Simulation summary

Experiment gives Fe5B2Si (I4/mcm) a saturation moment per atom of 1.169 μB (tetragonal Cr5B3-type, powder, 10 K, M(H) magnetisation). With PBEsol, we obtain for Fe5B2Si [I4/mcm] a net magnetic moment μ of 1.01 μB per atom.
With HSE06, we obtain for CoNi3Se4 [P-43m] (-1.5% biaxial strain in the (110) plane, other dimensions held) (remark: doubtful) a net magnetic moment μ of 0.12 μB per atom.
Calculations on U2NiAgSn2 [P-6m2] with r2SCAN yield a net magnetic moment μ of 1.03 μB per atom.
Calculations on PdF2-type CoF2 (parallel spin alignment) with r²SCAN-L yield a net magnetic moment μ of 1.00 μB per atom.